First-principles data

## Na2ReF6 [P-3m1]
DFT-PBEsol results
remark: doubtful
hole conductivity effective mass (directional harmonic mean): 4.522 mₑ

## Ni3S4 [Fd-3m], at 8 GPa
MACE-MPA-0 (machine-learned potential) results
volume per atom: 14.3 A^3/atom
experimental value: Ni3S4 (Fd-3m) at ambient pressure: volume = 16.05 Å³/atom (diffraction)